Y3ScO6 (R-3) (-1% uniaxial strain along [11-20]) was studied in DFT (r2SCAN), where its c lattice constant equals 11.01 angstrom, its ρ equals 4.817 g/cm^3, its mean nearest-neighbor separation equals 2.149 angstrom, its minimum first-shell distance around Sc equals 2.098 angstrom, its maximum first-shell bond length around scandium equals 2.145 angstrom and its strain averaged over the two transverse directions equals 0.319 %.

Au5Cu3 (P4/mmm, #123) was studied in DFT (r2SCAN), where its c lattice constant equals 14.87 angstrom, its ρ equals 15.95 g/cm^3 and its mean nearest-neighbor separation equals 2.680 angstrom.

In2Al2PAs3 (P3m1, #156) (-1.2% biaxial strain in the (10-10) plane) was studied in hybrid DFT (HSE06), where its c lattice constant equals 13.39 angstrom, its ρ equals 4.564 g/cm^3, its mean nearest-neighbor separation equals 2.457 angstrom, its minimum first-shell distance around Al equals 2.356 angstrom, its maximum first-shell bond length around aluminum equals 2.500 angstrom and its relative change in the (10-10) interplanar spacing equals 0.836 %.

When unstrained NaSbSe2 (β, NaCl type, high-temperature modification, Fm-3m) is measured, the density is 4.73 g/cm³ (X-ray density). Within hybrid DFT (HSE06), NaSbSe2 (R-3m, #166) (+1.5% biaxial strain in the (11-20) plane) is found to have a c lattice constant of 21.48 angstrom, a ρ of 4.763 g/cm^3, a mean nearest-neighbor separation of 2.928 angstrom, a minimum first-shell distance around Na of 3.060 angstrom, a maximum first-shell bond length around sodium of 3.108 angstrom and a relative change in the (11-20) interplanar spacing of -0.783 %.

As measured, In2Te (phase not stated) has a density of 6.47 g/cm³. In2Te (P-3m1) was studied in DFT (r2SCAN), where its c lattice constant equals 5.542 angstrom, its ρ equals 6.347 g/cm^3 and its mean nearest-neighbor separation equals 3.130 angstrom.

RbLi2Bi (R3m, #160) was studied in DFT (PBEsol) (remark: doubtful), where its c lattice constant equals 19.34 angstrom.

Within DFT (r2SCAN), AuSbO4 (I-4, #82) (remark: doubtful: two programs disagree under PBEsol) is found to have a c lattice constant of 4.714 angstrom and a mean Sb-site bond distance (CN = 4) of 1.907 angstrom.

Within DFT (r2SCAN), MgInAlSe4 (I-4) (+1% biaxial strain in the (110) plane) is found to have a c lattice constant of 11.05 angstrom, a ρ of 4.108 g/cm^3, a mean nearest-neighbor separation of 2.456 angstrom, a minimum first-shell distance around In of 2.605 angstrom, a maximum first-shell bond length around indium of 2.611 angstrom and a relative change in the (110) interplanar spacing of -0.721 %.

Within DFT (r2SCAN), MgB2GeO6 (R-3, #148) (+4.5% biaxial strain in the (11-20) plane) is found to have a c lattice constant of 15.05 angstrom, a ρ of 3.820 g/cm^3, a mean nearest-neighbor separation of 1.506 angstrom, a minimum first-shell distance around B of 1.376 angstrom, a maximum first-shell bond length around boron of 1.390 angstrom and a relative change in the (11-20) interplanar spacing of -1.785 %.

Within DFT (r2SCAN), Pb3SnSe3Te (R3m, #160) (-3% biaxial strain in the (0001) plane) (remark: doubtful: the cell's symmetry or starting geometry may have kept it from a lower structure) is found to have a c lattice constant of 44.46 angstrom, a ρ of 7.838 g/cm^3, a mean nearest-neighbor separation of 3.048 angstrom, a minimum first-shell distance around Pb of 3.042 angstrom, a maximum first-shell bond length around lead of 3.223 angstrom and a relative change in the (0001) interplanar spacing of 2.695 %.

Within DFT (r2SCAN), GeTe2 (Fdd2) (remark: doubtful: two programs disagree under PBEsol) is found to have a c lattice constant of 7.813 angstrom.

In the lab, unstrained PbTiO3 (tetragonal perovskite, P4mm) shows a = 3.9, c = 4.142 Å (298 K, X-ray powder diffraction). Within DFT (r2SCAN), tetragonal lead(II) titanate (P4mm, #99) (+0.75% uniaxial strain along [110]) (remark: doubtful: two programs disagree under PBEsol) is found to have a c lattice constant of 4.285 angstrom.

As measured, unstrained BaO2 (I4/mmm) has a = 3.811, c = 6.822 Å (diffraction). tetragonal barium dioxide (I4/mmm, #139) (+1.5% uniaxial strain along [001]) was studied in DFT (r2SCAN) (remark: doubtful: two programs disagree under PBEsol), where its c lattice constant equals 6.961 angstrom and its minimum first-shell distance around Ba equals 2.738 angstrom.

K4IBrCl2F4 (Amm2) (-1.5% biaxial strain in the (001) plane) was studied in DFT (r2SCAN) (remark: doubtful: two programs disagree under PBEsol), where its c lattice constant equals 20.13 angstrom, its maximum first-shell bond length around chlorine equals 2.675 angstrom and its relative change in the (001) interplanar spacing equals 2.194 %.

ordered In0.75Al0.25P (I-42m, #121) (-0.8% biaxial strain in the (100) plane) was studied in DFT (r2SCAN), where its c lattice constant equals 11.48 angstrom, its ρ equals 4.265 g/cm^3, its mean nearest-neighbor separation equals 2.439 angstrom, its minimum first-shell distance around In equals 2.541 angstrom, its maximum first-shell bond length around indium equals 2.559 angstrom and its relative change in the (100) interplanar spacing equals 0.841 %.

Sr3CuAg2As3 (R32) (-3% biaxial strain in the (10-10) plane) was studied in DFT (r2SCAN), where its c lattice constant equals 12.71 angstrom, its ρ equals 6.073 g/cm^3, its mean nearest-neighbor separation equals 2.695 angstrom, its minimum first-shell distance around As equals 2.367 angstrom, its maximum first-shell bond length around arsenic equals 2.603 angstrom and its relative change in the (10-10) interplanar spacing equals 1.584 %.

Within DFT (r2SCAN), BaPdSiGe2 (I4mm, #107) (+3% biaxial strain in the (100) plane) is found to have a c lattice constant of 10.51 angstrom, a ρ of 6.376 g/cm^3, a mean nearest-neighbor separation of 2.733 angstrom, a minimum first-shell distance around Ge of 2.532 angstrom, a maximum first-shell bond length around germanium of 2.740 angstrom and a relative change in the (100) interplanar spacing of -2.869 %.

Within hybrid DFT (HSE06), CsTl2BiF6 (R3, #146) (remark: doubtful: two programs disagree under PBEsol) is found to have a c lattice constant of 16.86 angstrom.

When unstrained TaB2 (AlB2 type, P6/mmm) is measured, the density is 12.6 g/cm³ (X-ray density). When unstrained TaB2 (hexagonal, P6/mmm) is measured, a = 3.1, c = 3.3 Å. Within DFT (r2SCAN), AlB2-type tantalum diboride (P6/mmm, #191) (-1.2% biaxial strain in the (10-10) plane) is found to have a c lattice constant of 3.272 angstrom, a ρ of 12.52 g/cm^3, a mean nearest-neighbor separation of 1.982 angstrom, a minimum first-shell distance around Ta of 2.411 angstrom, a maximum first-shell bond length around tantalum of 2.428 angstrom and a relative change in the (10-10) interplanar spacing of 0.696 %.

Ti4Zn (I4/mmm, #139) (+1.2% biaxial strain in the (100) plane) was studied in DFT (r2SCAN), where its c lattice constant equals 20.15 angstrom, its ρ equals 5.078 g/cm^3, its mean nearest-neighbor separation equals 2.825 angstrom, its minimum first-shell distance around Zn equals 2.803 angstrom, its maximum first-shell bond length around zinc equals 2.918 angstrom and its relative change in the (100) interplanar spacing equals -0.948 %.

Within r²SCAN+D3(BJ), AuN2Te (P-1) (remark: doubtful) is found to have a c lattice constant of 8.249 angstrom.

In the lab, unstrained SnO2 (rutile, P42/mnm) shows a = 4.738, c = 3.188 Å (299 K, X-ray diffraction). In the lab, unstrained SnO2 (tetragonal, P42/mnm) shows a density of 6950 kg/m³, or 6.95 g/cm³ (293 K). cassiterite (tin(IV) oxide) (-1.2% uniaxial strain along [100]) was studied in DFT (r2SCAN), where its c lattice constant equals 3.206 angstrom, its ρ equals 6.924 g/cm^3, its mean nearest-neighbor separation equals 2.055 angstrom, its minimum first-shell distance around Sn equals 2.055 angstrom, its maximum first-shell bond length around tin equals 2.066 angstrom and its strain averaged over the two transverse directions equals 0.445 %.

Within DFT (r2SCAN), KLuIn2Br6 (R3, #146) (remark: doubtful: two programs disagree under PBEsol) is found to have a c lattice constant of 19.66 angstrom.

Within hybrid DFT (HSE06), CsKAsH (P3m1, #156) (remark: doubtful: two programs disagree under PBEsol) is found to have a c lattice constant of 4.977 angstrom.